Calculated properties

| crystal | space group | system | expt. | functional | remark | result |
|---|---|---|---|---|---|---|
| monoclinic ordered PtGe0.5Si0.5 | P21/m | - | - | RPBE | - | density of states within about 0.2 eV of the Fermi level 0.263 states/eV per atom |
| titanium diselenide | - | 2D sheet | - | DFT-PBEsol | - | density of states within about 0.2 eV of the Fermi level 0.310 states/eV per atom; mean in-plane Young's modulus of the sheet 61.53 N/m |
| trigonal Sn2CuCoNb2 | P3m1 | - | - | DFT-PBEsol | - | density of states within about 0.2 eV of the Fermi level 0.795 states/eV per atom |
| monoclinic ordered As2S1.5Te1.5 | C2/m | lattice parameters set to Sb4S3Te3 values | - | optB88-vdW | doubtful | density of states within about 0.2 eV of the Fermi level 0.145 states/eV per atom |
| trigonal AlIn2NSb2 | P3m1 | at 2 GPa | - | LAK | - | density of states within about 0.2 eV of the Fermi level 0.149 states/eV per atom |
| rhombohedral BAlPSb | R3m | at 4 GPa | - | DFT-PBE | - | density of states within about 0.2 eV of the Fermi level 0.311 states/eV per atom |
| rhombohedral Al2Cu2Pt | R3m | - | - | DFT-PBE | - | density of states within about 0.2 eV of the Fermi level 0.396 states/eV per atom; Drude plasma energy (mean over directions) 6.148 eV; Drude plasma energy (in the basal plane) 6.594 eV; resistivity times mean free path, ρλ (mean over directions) 9.972 10⁻¹⁶ Ω m²; resistivity times mean free path, ρλ (in the basal plane) 8.272 10⁻¹⁶ Ω m²; resistivity times mean free path, ρλ (along c) 16.93 10⁻¹⁶ Ω m² |
| HfZrZn6 | I4mm | - | - | RPBE | - | density of states within about 0.2 eV of the Fermi level 0.340 states/eV per atom |
| rhombohedral Ir6GeAs | R-3m | - | - | LAK | - | density of states within about 0.2 eV of the Fermi level 0.682 states/eV per atom |
| RuAg3 | Cmmm | - | - | DFT (r2SCAN) | - | density of states within about 0.2 eV of the Fermi level 0.539 states/eV per atom; mean Fermi velocity 6.445 10⁵ m/s; spin polarisation near the Fermi level -36.78 %; largest spin moment on one atom 1.438 μB |
| tetragonal Al4NiRu | I4/mmm | under biaxial strain of -1% in the (001) plane | - | DFT-PBE | - | density of states within about 0.2 eV of the Fermi level 0.446 states/eV per atom |
| B2 PtSc | Pm-3m | - | - | DFT (LDA) | doubtful | density of states within about 0.2 eV of the Fermi level 0.582 states/eV per atom; mean Fermi velocity 7.683 10⁵ m/s |
| BaFe2PAs | I4mm | - | - | DFT-PBE | - | density of states within about 0.2 eV of the Fermi level 0.557 states/eV per atom |
| MoP2 | C2/m | +2.25% shear strain between [010] and [001] | - | optB88-vdW | - | density of states within about 0.2 eV of the Fermi level 0.240 states/eV per atom |
| LaPd5 | P6/mmm | on the lattice of LaCo5 | - | DFT-PBE | - | density of states within about 0.2 eV of the Fermi level 0.590 states/eV per atom |
| tetragonal Ni6FeMn | P4/mmm | under biaxial strain of +0.8% in the (001) plane | - | WC | - | density of states within about 0.2 eV of the Fermi level 0.732 states/eV per atom; spin polarisation near the Fermi level -39.46 %; largest spin moment on one atom 3.281 μB |
| hexagonal tungsten diarsenide | P6222 | - | - | DFT-PBEsol | - | density of states within about 0.2 eV of the Fermi level 0.509 states/eV per atom |
| tetragonal Mn2FeCSi | P4/mmm | - | - | TPSS | - | density of states within about 0.2 eV of the Fermi level 0.766 states/eV per atom; spin polarisation near the Fermi level -29.93 %; largest spin moment on one atom 1.089 μB |
| orthorhombic SnPd | Pnma | under biaxial strain of +1% in the (100) plane | - | DFT (r2SCAN) | - | density of states within about 0.2 eV of the Fermi level 0.239 states/eV per atom; mean in-plane stress, positive in tension 0.924 GPa |
| monoclinic Ni2Pt | P2/m | - | - | DFT-PBEsol | - | density of states within about 0.2 eV of the Fermi level 1.616 states/eV per atom; spin polarisation near the Fermi level -59.33 %; largest spin moment on one atom 0.745 μB |
| hexagonal BiWBr | P-6m2 | - | - | r2SCAN+rVV10 | - | density of states within about 0.2 eV of the Fermi level 0.662 states/eV per atom |
| tetragonal cupric oxide | P42/mmc | - | CuO (C2/c): shear modulus = 47 GPa (polycrystal, measured elastic data extrapolated to full density), Young's modulus = 125 GPa (polycrystal, measured elastic data extrapolated to full density) | PBE+D3(BJ) | - | density of states within about 0.2 eV of the Fermi level 0.564 states/eV per atom; mean Fermi velocity 2.920 10⁵ m/s; shear modulus (Hill average) 21.63 GPa; Young's modulus (Hill average) 61.97 GPa; elastic constant C11 211.3 GPa; elastic constant C12 79.31 GPa |
| CaIr2 | Fd-3m | on the lattice of SrIr2 | - | DFT-PBEsol | - | density of states within about 0.2 eV of the Fermi level 1.044 states/eV per atom |
| monoclinic PtIrGeSi | Pm | - | - | DFT (r2SCAN) | - | density of states within about 0.2 eV of the Fermi level 0.131 states/eV per atom |
| TiNbSi2 | Immm | - | - | DFT (r2SCAN) | - | density of states within about 0.2 eV of the Fermi level 0.438 states/eV per atom; mean Fermi velocity 5.617 10⁵ m/s |
| Fe3CoMnNi | P4mm | +3.6% shear strain between [001] and [110] | - | optB88-vdW | doubtful | density of states within about 0.2 eV of the Fermi level 1.229 states/eV per atom; spin polarisation near the Fermi level 14.10 %; largest spin moment on one atom 2.121 μB |
| hexagonal CoTiSi | P-62m | +2% strain along the [1-100] axis, no transverse cell relaxation | - | DFT-PBEsol | - | density of states within about 0.2 eV of the Fermi level 0.774 states/eV per atom; energy relative to the unstrained cell 4.790 meV/atom; uniaxial stress, positive in tension 6.220 GPa |
| tetragonal gallium antimonide | P4/mmm | - | - | DFT-PBEsol | - | density of states within about 0.2 eV of the Fermi level 0.475 states/eV per atom; mean Fermi velocity 10.18 10⁵ m/s |
| Au2BiCl | R3m | - | - | DFT-PBEsol | - | density of states within about 0.2 eV of the Fermi level 0.310 states/eV per atom; mean Fermi velocity 5.646 10⁵ m/s |
| orthorhombic ordered AuGa0.5Al1.5 | Pmmm | - | - | DFT-PBEsol | doubtful: it relaxed to a cell whose proportions differ from the given one's by over 8% | density of states within about 0.2 eV of the Fermi level 0.343 states/eV per atom |
| trigonal Ga4N3P | P3m1 | - | - | PW91 | - | density of states within about 0.2 eV of the Fermi level 0.054 states/eV per atom |
| tetragonal niobium diarsenide | I4/mmm | - | - | DFT-PBE | - | density of states within about 0.2 eV of the Fermi level 0.465 states/eV per atom; mean Fermi velocity 8.107 10⁵ m/s |